Calculated properties

Formula	Space group	Case	Method	Remark	Result	observed
Au$_{2}$V	No. 63	-	MS-PBEl	-	largest spin moment on one atom 2.030 μB	-
CrCaOF$_{4}$	No. 43	-	PBE+U	-	largest spin moment on one atom 2.160 μB	-
CoTiGe	No. 189	at p = 10 GPa	PBEsol+SOC	doubtful: the result may owe much to the strain of another method's geometry	largest spin moment on one atom 0.213 μB	-
Bi$_{2}$HoO$_{4}$Cl	No. 123	-	SCAN+rVV10	-	largest spin moment on one atom 3.948 μB	-
Cu$_{2}$AgScF$_{8}$	No. 82	+1.2% biaxial strain parallel to (001)	DFT-HSE06	-	largest spin moment on one atom 0.849 μB; energy relative to the unstrained cell 1.596 meV/atom; mean in-plane stress, positive in tension 1.691 GPa	-
Ti$_{3}$Se$_{4}$	No. 12	shear strain of +1.2% between the [010] and [001] directions	r2SCAN-L	doubtful	largest spin moment on one atom 0.551 μB	-
C$_{14}$H$_{16}$Cu$_{2}$N$_{8}$S$_{4}$	No. 2	at p = 1 GPa	r2SCAN+rVV10	-	largest spin moment on one atom 0.510 μB	-
EuOBr	No. 129	uniaxially strained by +1.6% along [001]	MGGAC	-	largest spin moment on one atom 5.906 μB	-
TiSc$_{3}$O	No. 221	in the Sc$_{3}$SnO lattice	DFT (LDA)	doubtful: differences from other cells or methods may come from unequal k-meshes, smearings or other settings	largest spin moment on one atom 0.000 μB	-
SnCr$_{2}$MnO$_{6}$	No. 146	-	DFT-PBEsol	-	largest spin moment on one atom 4.297 μB	-
Na2Li2IrO4	C2/m	-	optB88-vdW	-	largest spin moment on one atom 0.486 μB	-
GaNiF$_{5}$	No. 71	-	r2SCANh	-	largest spin moment on one atom 1.828 μB	-
PtCo$_{2}$	No. 63	up-down-up-down spin configuration	DFT-PBEsol	-	largest spin moment on one atom 1.146 μB; energy relative to the parallel start 279.2 meV per Co atom; density of states within about 0.4 eV of the Fermi level 2.169 states/eV per atom	-
cubic BaSrScFeO6	No. 216	-	DFT-r2SCAN	-	largest spin moment on one atom 2.502 μB	-
CrPd6Zn	P4/mmm	spins up-up-down	DFT-r2SCAN	-	largest spin moment on one atom 3.215 μB	-
CrGa$_{2}$TeO$_{8}$	No. 65	+2.4% equibiaxial strain in (001), other strain components zero	LAK	-	largest spin moment on one atom 2.213 μB	-
VZrF$_{6}$	No. 139	-	rSCAN	-	largest spin moment on one atom 2.642 μB	-
CoUPbBaO$_{6}$	No. 119	-	DFT-r2SCAN	-	largest spin moment on one atom 2.508 μB	-
Cu$_{2}$USr$_{2}$S$_{5}$	No. 12	-	DFT-PBEsol	-	largest spin moment on one atom 1.733 μB	-
FeCrNa$_{6}$Si$_{2}$C$_{2}$O$_{14}$	No. 6	-	MGGAC	not the ground state	largest spin moment on one atom 4.222 μB	-
UKO$_{3}$	No. 221	-	DFT-PBEsol	-	largest spin moment on one atom 0.841 μB	ordered moment 0.2 μB (for U, low-temperature neutron powder diffraction)
MoTi$_{5}$CrN$_{7}$	No. 160	in the CrTi$_{5}$HfN$_{7}$ lattice	DFT-HSE06	-	largest spin moment on one atom 2.453 μB	-
C$_{10}$H$_{8}$Cl$_{2}$CuI$_{2}$N$_{2}$	No. 2	uniaxially strained by +0.5% along [100]	HSEsol	-	largest spin moment on one atom 0.659 μB	-
VHf$_{3}$O$_{8}$	No. 6	-	DFT-r2SCAN	-	largest spin moment on one atom 0.984 μB	-